Simulation summary

HSE06 hybrid DFT run on zircon-type LuPO4 in I41/amd finished: incompressibility = 153 GPa [experimental value: bulk modulus 169.3 GPa (Hill average of elastic constants measured by Brillouin scattering)]
DFT (PBEsol) run on cubic SrTiO₃ in #221 (remark: the highest of several) finished: wavenumber of the LO mode at the zone centre = 764 1/cm
BLYP run on perovskite KNiF₃ in #221 finished: incompressibility = 71 GPa [experimental value: bulk modulus 85.07 GPa (cubic perovskite, 298 K, adiabatic, from single-crystal elastic constants, ultrasonic pulse)]
r²SCANh run on ThMn12-type TiBe₁₂ finished: incompressibility = 131 GPa [experimental value: bulk modulus 134 GPa (298 K, adiabatic)]
BEEF-vdW, with its ensemble's spread run on orthorhombic BaI2 in Pnma finished: formation enthalpy = -1.88 eV per atom [experimental value: formation enthalpy -602 kJ/mol (298 K)]
vdW-DF-cx run on CoB in Pnma finished: spin magnetic moment of Co = 0.00 μ_B
revPBE+D3 run on cadmium oxide CdO in #225 finished: cell parameter a = 4.727 Å [experimental value: a = 4.7 Å]
r²SCAN+D3 run on full-Heusler Ru₂VGe finished: average volume per atom = 13.2 Å^3/atom
r²SCAN+rVV10 run on GdScO3 in Pnma finished: formation enthalpy = -3.87 eV per atom
BLYP run on Sr(N₃)₂ in #70 finished: formation enthalpy = -0.08 eV per atom [experimental value: formation enthalpy 1.7 kcal/mol]
r²SCAN0 run on γ-CsPbI₃, on the r2SCAN+rVV10 structure finished: computed VBM–CBM gap = 3.15 eV
r²SCAN+D3 run on Pb₄(BO₃)₂(SO₄) in #14 finished: computed VBM–CBM gap = 3.49 eV [experimental value: band gap 4.03 eV (monoclinic)]
r²SCAN with its own U and V run on NbS₂Cl₂ in #12, on the r2SCAN+rVV10 structure finished: computed VBM–CBM gap = 2.13 eV [experimental value: band gap 1.89 eV (single crystal, 298 K, indirect, optical absorption)]
r²SCANh run on CaTaO2N in Pmc21 finished: computed VBM–CBM gap = 2.67 eV [experimental value: CaTaO2N (orthorhombic perovskite, Pnma): band gap 2.4 eV (powder, diffuse reflectance)]
LAK run on gadolinium silicide Gd₅Si₃ in #193 finished: spin magnetic moment of Gd = 7.29 μ_B
revTPSS run on rutile PbO₂ finished: average volume per atom = 14.4 Å^3/atom [experimental value: volume 13.87 Å³/atom (diffraction)]
BLYP run on CsSbS₂ in #14 (remark: it relaxed far from the starting structure) finished: average volume per atom = 70.0 Å^3/atom [experimental value: volume 32.64 Å³/atom (diffraction)]
rev-vdW-DF2 run on alpha-Na₂IrO₃ finished: magnetization M = 0.17 Bohr magnetons per atom
BEEF-vdW run on AuIn2 in Fm-3m finished: longitudinal sound velocity = 2.60 km s⁻¹, speed of sound (shear) = 1.27 km s⁻¹, Debye temperature θD = 142 K [experimental value: Debye temperature 187 K]
r²SCAN+D3 run on eta′-Cu₆Sn₅ finished: formation enthalpy = 0.01 eV per atom [experimental value: formation enthalpy -77.4 kJ/mol (η', 298 K)]
r2SCAN meta-GGA run on CsCl-type TmAu in Pm-3m finished: cell parameter a = 3.521 Å [experimental value: a = 3.516 Å (CsCl type, 298 K)]
MS2 run on skutterudite CeOs₄P₁₂ finished: cell parameter a = 8.048 Å [experimental value: a = 8.075 Å (skutterudite)]
BLYP run on rock-salt ScN in #225 finished: average volume per atom = 11.8 Å^3/atom [experimental value: volume 10.94 Å³/atom (diffraction)]
r²SCAN+D3 run on alpha-FeP₄ finished: average volume per atom = 14.2 Å^3/atom [experimental value: FeP4 (C2221): volume 14.13 Å³/atom (diffraction)]